Within PET-MAD-S 1.6 (machine-learned potential), La4LuSc3O12 in P-1 is found to have a cell volume per atom of 13.5 Å^3/atom.

PbSiPAs in R3m was studied in LDA, where its cell volume per atom equals 26.6 Å^3/atom.

RuCo4Ni2 in Cm (-0.8% biaxial strain in the (010) plane) was studied in PET-OMat-S (machine-learned potential), where its cell volume per atom equals 11.2 Å^3/atom.

Within PBEsol, MgZn2O3 in P3m1 (biaxially strained by -1.5% in the (10-10) plane) is found to have a cell volume per atom of 11.7 Å^3/atom.

Within revPBE, CaPb2 in P6_3/mmc is found to have a cell volume per atom of 34.1 Å^3/atom.

Cu2CoSnSe4 (copper cobalt tin selenide) in C2 was studied in TPSS, where its cell volume per atom equals 23.0 Å^3/atom. Measurements on Cu2CoSnSe4 (I-42m) find a volume of 22.72 Å³/atom (diffraction).

α-silicon nitride ([11-20] axis strained uniaxially by -0.5%) was studied in GFN1-xTB (tight binding), where its cell volume per atom equals 11.4 Å^3/atom. In the lab, unstrained Si3N4 (P31c) shows a volume of 10.49 Å³/atom (diffraction).

Within MACE-MPA-0 (machine-learned potential), AgCu4NiSn2 in Amm2 (biaxially strained by -0.5% in the (100) plane) is found to have a cell volume per atom of 15.0 Å^3/atom.